| crystal | symmetry | expt. | theory | remark | result |
|---|---|---|---|---|---|
| AgMgGaTe3 | Cc | - | r2SCAN | - | V/N 31.8 Å³ per atom |
| Zr2NbH6 | Immm | - | r2SCAN | - | net magnetization 0.00 μ_B/atom |
| trigonal InSiTe3 | P-31m | - | r2SCAN+rVV10 | - | modulus of rigidity (G) 16 GPa; E-modulus 40 GPa |
| trigonal CrErO6Te | P-31c | - | HSE06 | 4f moments left out | net magnetization 0.00 μ_B/atom |
| Ba3SrO4 | Amm2 | - | r2SCAN | - | net magnetization 0.00 μ_B/atom |
| BaInAlTe4 | P4/nbm | - | r2SCAN+rVV10 | - | net magnetization 0.00 μ_B/atom |
| CaSbO2I | Cmcm | - | r2SCAN+rVV10 | - | modulus of rigidity (G) 29 GPa; E-modulus 74 GPa |
| CaFe3Ti4O12 | Im-3 | ordered moment 3.78 μB (for Fe, 1.5 K, neutron powder diffraction) | r2SCAN+U | the magnetic order is undecided | largest local moment 3.42 μ_B; μ_0M_s 0.67 T; energy of the lowest non-ferromagnetic order relative to the ferromagnetic state 0.0 meV per magnetic atom |
| Ba3Al2N4 | Pnna | - | r2SCAN | - | V/N 17.7 Å³ per atom |
| tetragonal AgAs2BaLi | I-4m2 | - | r2SCAN | - | formation energy from the elements -0.83 eV/atom |
| tetragonal AsCuGa2Te2 | I-4m2 | - | HSE06 | - | calculated minimum direct energy gap 0.94 eV; calculated band gap with SOC 0.75 eV |
| C14 TiZn2 | P63/mmc | - | r2SCAN+DMFT at 600 K with a fixed double counting, paramagnetic | - | paramagnetic DMFT band gap 0.0 eV; instantaneous local moment from dynamical mean-field theory 1.789 μ_B |
| V2FeB2 | P4/mbm | - | r2SCAN | - | V/N 9.4 Å³ per atom |
| gamma-AlLiO4Si | - | - | derived from diffusion Monte Carlo on cohesion (with LDA's fixed nodes) and from the RPA on formation and cohesion (on r2SCAN's orbitals) | - | cohesive-energy deficit in the random-phase approximation (RPA) 0.28 eV/atom |
| (001) monoclinic Co4Fe5Ge surface | C2/m | - | r2SCAN | - | surface energy 2.47 J m-2 |
| wurtzite CuI | P6_3mc | CuI (F-43m): bulk modulus 36.6 GPa (powder, high-pressure neutron diffraction) | r2SCAN | - | incompressibility 43 GPa |
| cubic AlFe2Mo | Fm-3m | - | r2SCAN | - | modulus of rigidity (G) 94 GPa; E-modulus 236 GPa |
| (111) monoclinic C15H8O2NF3 surface | Cc | - | r2SCAN+rVV10 | - | surface energy 0.13 J m-2 |
| tetragonal Ba2O6TaY | I4/m | Ba2O6TaY (Fm-3m): band gap 4.6 eV (powder, diffuse reflectance) | HSE06 | - | calculated minimum direct energy gap 5.08 eV; calculated band gap with SOC 5.02 eV |
| orthorhombic Nd3O7Tc | Amm2 | - | r2SCAN | - | V/N 14.2 Å³ per atom |
| BaSrNBr | R-3m | - | r2SCAN+rVV10 | - | incompressibility 48 GPa |
| α-CuGaO2 | - | CuGaO2 (Pna21): band gap 1.47 eV (powder, diffuse reflectance absorption edge) | HSE06 | - | calculated minimum direct energy gap 3.88 eV |
| (11-20) rhombohedral In2STe2 surface | R3m | - | r2SCAN+rVV10 | - | IP 5.69 eV |
| orthorhombic La3Pd4Zn4 | Immm | - | r2SCAN | - | net magnetization 0.00 μ_B/atom |